Within PBE, BiGeSbTe₄ (I4̄m2) is found to have an atomic volume of 33.0 Å^3/atom.

Within PET-OMAD-S (machine-learned potential), gray As (remark: doubtful: it relaxed to a cell whose proportions differ from the given one's by over 8%) is found to have a highest phonon frequency at q = 0 for the cell used in the calculation of 231.9 cm^-1.

Within PET-OMat-S (machine-learned potential), CuGaRe₂ (P4/mmm) (remark: without LO-TO splitting) is found to have a highest-frequency Γ mode without LO–TO splitting of 252 cm^-1.

Within HSE06@PBE, Ba2InSbSe5 (Cmc21) (+1.5% biaxial strain in the (001) plane) is found to have a calculated direct band gap of 1.908 eV.

An atomically thin sheet of BrGe₂P (+2% equibiaxial in-plane strain) was studied in PBEsol, where its electron affinity χ equals 4.51 eV.

Within optB88-vdW, MoPt2-type Ni₂V (under uniaxial strain of -3% in the [010] direction) is found to have a N(E) within ~0.2 eV of EF of 0.865 states/eV per atom and a mean Fermi speed of 3.345 10⁵ m/s.

Within PBEsol, cubic O₃SrTi (under uniaxial strain of +2.25% in the [111] direction) is found to have a calculated direct band gap of 2.019 eV. Experiment gives unstrained O3SrTi (Pm-3m) a smallest direct gap of 3.85 eV (spectroscopic ellipsometry at room temperature).

Within GW (G₀W₀@PBEsol), ordered Si₀.₅Ge₀.₅ (P3m1) (+0.75% biaxial strain parallel to (0001)) is found to have a calculated direct band gap of 1.316 eV.

CGeSi₂ (Pmm2) was studied in PBEsol+D3, where its E_form equals 0.37 eV/atom.

Within GLLB-SC, anatase TiO2 (I41/amd) (+0.5% biaxial strain in the (110) plane) is found to have a calculated VBM–CBM gap of 4.29 eV. As measured, unstrained TiO2 (anatase, I41/amd) has a band gap of 3.3 eV.

Within PBE+U, pseudobrookite Fe₂O₅Ti (+3% biaxial strain parallel to (100)) is found to have a magnetization M of 0.00 Bohr magnetons per atom.

Within SCAN, MgPt (P213) (-0.5% biaxial strain in the (001) plane) is found to have a N(E) within ~0.2 eV of EF of 0.387 states/eV per atom.